Sb2STe2 in R3m; HSEsol; computed band-gap energy: 0.67 eV
FeCo2Ni in C2/m, [010] axis strained uniaxially by -1.5%; PET-OMat-S (machine-learned potential); volume per atom: 11.0 Å3/atom
CuV2S4 in Fd-3m; MACE-MPA-0 (machine-learned potential); volume per atom: 17.1 Å3/atom
Ga3AlO6 in Cm, +1% biaxial strain in the (001) plane; DFT (PBE); CBM effective mass: 0.26 m₀
rhombohedral graphite (carbon), initial symmetry C2/m; optB86b-vdW; volume per atom: 8.7 Å3/atom [expt.: volume = 8.74 Å³/atom (diffraction)]
Eu4Cu3In8Ga8 in P4/mmm; PBE+U; total magnetic moment per atom: 0.00 μB/atom
AlVTe4 in P-6m2, in the GaVTe4 lattice; DFT-LDA; computed band-gap energy: 0.00 eV
TiTaNb2Ru4 in Amm2; MACE-MPA-0 (machine-learned potential); lowest zone-center optical phonon frequency (negative if imaginary): 84.71 1/cm
CoPd2Mn in Cm; revPBE; total magnetic moment per atom: 1.59 μB/atom
alpha-cristobalite silica; DFT (PBE); a-axis lattice constant: 5.084 Å; lattice parameter c: 7.102 Å; ρ: 2.174 g/cm^3; avg. NN distance rNN: 1.625 Å [expt.: a = 4.973, c = 6.926 Å (diffraction), density = 2.3 g/cm³ (cristobalite, listed as specific gravity)]
Sc2ZnSnO6 in P-6m2; HSE06 hybrid DFT; computed band-gap energy: 1.69 eV
rock-salt KCl in Fm-3m; r2SCAN meta-GGA; Voigt–Reuss–Hill shear modulus: 10.50 GPa; Hill-averaged Young's modulus: 26.65 GPa; elastic tensor component C11: 46.70 GPa; elastic tensor component C12: 5.49 GPa; elastic tensor component C44: 6.45 GPa [expt.: shear modulus = 9.4 GPa (295 K, Voigt-Reuss-Hill average of measured elastic constants), Young's modulus = 25 GPa (cubic, 293 K, polycrystal average from single-crystal data), C11 = 40.7 GPa (cubic, 298 K), C12 = 7.11 GPa (cubic, single crystal, 298 K), C44 = 6.25 GPa (single crystal, 293 K, ultrasonic)]